According to r2SCAN+rVV10, rock-salt InTe has a volume per atom of 29.6 Å³/atom. Experiment gives it a volume of 29.22 Å³/atom (diffraction). According to DFT-r2SCAN, RbNaMg2F6 (Pmm2) has a volume per atom of 12.6 Å³/atom. According to r2SCAN+rVV10, Bi2 Mg2 Pb1 (P-3m1) has a volume per atom of 30.7 Å³/atom. According to r2SCAN+rVV10, Mg1 Na1 Sb1 (P4/nmm) has a volume per atom of 27.1 Å³/atom. Experimentally, it has a volume of 27.57 Å³/atom (diffraction). At the DFT-PBEsol level, CsCl-type LaCd (Pm-3m) shows a volume per atom of 28.8 Å³/atom. Experiment gives it a volume of 29.66 Å³/atom (diffraction). At the DFT-PBEsol level, Ba1 Cd4 Mg4 (I4/mmm) shows a volume per atom of 24.8 Å³/atom. At the r2SCAN+rVV10 level, Ge2 La2 Se1 (R-3m) shows a volume per atom of 25.7 Å³/atom. At the DFT-PBEsol level, Ba1 In3 Zn1 (I4mm) shows a volume per atom of 26.5 Å³/atom. According to DFT-r2SCAN, Nb2 O5 Sr2 (P4/mmm) has a volume per atom of 14.5 Å³/atom. According to DFT-r2SCAN, Cu1 H2 Na1 (I-42d) has a volume per atom of 10.6 Å³/atom. According to DFT-r2SCAN, BiAsO4 (Pmn21) has a volume per atom of 14.6 Å³/atom. When BiAsO4 (P21/c) is measured, the volume is 13.35 Å³/atom (diffraction). According to DFT-r2SCAN, BaTc2P2 (I4/mmm) has a volume per atom of 20.4 Å³/atom. At the DFT-r2SCAN level, In2 Mg3 N1 (P-3m1) shows a volume per atom of 18.8 Å³/atom. According to DFT-r2SCAN, Ba1 Li2 Si1 (Pmmn) has a volume per atom of 24.8 Å³/atom. As measured, it has a volume of 25.00 Å³/atom (diffraction). According to DFT-r2SCAN, Ca2PCl (R-3m) has a volume per atom of 25.4 Å³/atom. According to r2SCAN+U, Br4 Li2 Mn1 (I-4) has a volume per atom of 28.5 Å³/atom. According to r2SCAN+rVV10, Cs2GeTeSe2 (C2/m) has a volume per atom of 39.1 Å³/atom. At the DFT-r2SCAN level, ilmenite NaBiO3 (R-3) shows a volume per atom of 14.3 Å³/atom. Experiment gives it a volume of 14.30 Å³/atom (diffraction). According to r2SCAN+D4, Cd3 Cl6 S8 Ti4 (P-3) has a volume per atom of 23.3 Å³/atom. At the DFT-r2SCAN level, La7 Pd3 (P6_3mc) shows a volume per atom of 30.8 Å³/atom. At the r2SCAN+rVV10 level, B1 Be1 Na1 O3 (P6_3/m) shows a volume per atom of 9.9 Å³/atom. According to DFT-r2SCAN, Cu1 P2 Pa1 (P3m1) has a volume per atom of 20.7 Å³/atom. At the DFT-r2SCAN level, Ag2 I2 Pb1 Se1 (R3m) shows a volume per atom of 33.2 Å³/atom. According to r2SCAN+rVV10, Cd1 I4 In2 (I-42m) has a volume per atom of 37.5 Å³/atom. According to r2SCAN+rVV10, Ge2 Mg1 Se2 (P-3m1) has a volume per atom of 23.5 Å³/atom. At the r2SCAN+rVV10 level, C2 N2 Pb1 S2 (C2/c) shows a volume per atom of 18.3 Å³/atom. In experiments on it, the volume is 18.62 Å³/atom (diffraction). At the DFT-r2SCAN level, H4 Rh1 Ti3 (P4/mmm) shows a volume per atom of 9.0 Å³/atom. According to r2SCAN+rVV10, Hg5Cd3Se4 (P3m1) has a volume per atom of 27.1 Å³/atom. According to r2SCAN+rVV10, Cs2LiAlSb2 (Ibam) has a volume per atom of 34.1 Å³/atom. According to DFT-r2SCAN, Ac2 Ba5 Nb16 O40 (Pm) has a volume per atom of 13.8 Å³/atom. According to r2SCAN+rVV10, AlB2-type NbB2 (P6/mmm) has a volume per atom of 9.2 Å³/atom. At the DFT-HSE06 level, O1 Pb1 (Fm-3m) shows a volume per atom of 17.7 Å³/atom. As measured, O1 Pb1 (P4/nmm) has a volume of 19.67 Å³/atom (182 K, diffraction).